According to HSEsol, Mg-site Te (Te(Mg)) in magnesium acetylide (P4_2/mnm) (6.25% Te substitution) has a calculated widest gap near the Fermi level of 1.666 eV and a calculated gap between filled and empty levels of 1.666 eV.

At the HSE level, Ag3Ga2AlSeS5 (P1) (remark: doubtful: it includes the strain energy of another functional's geometry) shows an energy of mixing from Ag3Ga2AlSe6 and Ag3Ga2AlS6 in the I-4 structure of 5.163 meV/atom.

According to GGA-PBEsol, LaAg2Si2 (I4/mmm) has a volume of 19 Å³/atom. When it is measured, the volume is 19.63 Å³/atom (diffraction).

At the r²SCAN level, a neutral missing Cd atom (V(Cd)) (site 6 of 6) in Cd6S2SeTe3 (P3m1) (36-atom supercell) (remark: doubtful: the moment doesn't fit the electron count, so bands are partly filled on this k-mesh) shows a calculated widest gap near the Fermi level of 0.635 eV and a calculated gap between filled and empty levels of 0.000 eV.

At the r²SCAN level, ordered Cd0.8Zn0.2S0.8Te0.2 (R3m) shows a lattice constant a of 4.171 Å and a lattice constant c of 51.66 Å.

According to PET-OMAD-S (machine-learned potential), Ti6In6P2N (C2/m) has a bulk modulus of 89 GPa.

At the GGA-PBEsol level, Sn-site Sb (Sb(Sn)) (site 3 of 4) in La3Ru2Sn7 (P2/m) (1 in every 14 substituted) shows a density of states within about 0.4 eV of the Fermi level of 0.609 states/eV per atom.

According to GGA-PBEsol, an YNiAl4Ge2(11-20) slab (R-3m) (film 6.1 angstroms in thickness) has a surface energy of 1.4 J/m2.

According to r²SCAN, a RhPt8Al2(100) slab (C2/m) (film 13.3 angstroms in thickness) has a density of states within about 0.2 eV of the Fermi level of 0.924 states/eV per atom.

At the MACE-MPA-0 (machine-learned potential) level, Mn6BSiGe (P-6) shows a volume of 11 Å³/atom.

At the GGA-PBEsol level, Ni2Sn3 (R-3c) shows a volume of 19 Å³/atom.

According to optB88-vdW, a nanosheet of PdNb2S6 (C2/m) (layer count 1) has a density of states within about 0.2 eV of the Fermi level of 0.171 states/eV per atom.

According to HSE, an AgGe2As3(010) slab (Cc) (film 18.3 angstroms in thickness) has a calculated band gap of 0.2 eV.

According to DFT-LDA, a neutral missing Cs atom (V(Cs)) (site 2 of 2) in ordered Cs0.75K0.25Cl (Cmmm) (32-atom supercell) has a calculated widest gap near the Fermi level of 4.852 eV and a calculated gap between filled and empty levels of 0.000 eV.

At the HSE level, a Pb4AsI5(010) slab (C2/m) (film 8.9 angstroms in thickness) shows a mean distance to the nearest neighbour of 2.972 Å, a distance between the film's outermost nuclei of 7.434 Å and a shortest distance between two atoms of 2.830 Å.

According to PBE0-1/3, Sr3NiPtO6 (R-3c) has a calculated widest gap near the Fermi level of 6.037 eV, a calculated gap between filled and empty levels of 6.037 eV and a largest spin moment on one atom of 1.785 μB.